NaAsS2 (space group Pm) was studied in DFT-HSE06, where its computed minimum direct band gap equals 0.877 eV. Measurements on NaAsS2 (P21/c) find a band gap of 2.23 eV.
LaAuSO2 (space group P21) (-2.4% biaxial strain in the (001) plane) was studied in GW (G₀W₀@PBE), where its computed minimum direct band gap equals 2.868 eV.
Within PBEsol0, TiZrS₄ (space group P3̄m1, trigonal) ((0001) plane strained biaxially by -0.75%) is found to have a computed minimum direct band gap of 1.842 eV.
Within DFT-PBEsol, Al₄GaInP₂As₄ (space group Cm, monoclinic) ((100) plane strained biaxially by +1%) is found to have a computed minimum direct band gap of 1.353 eV.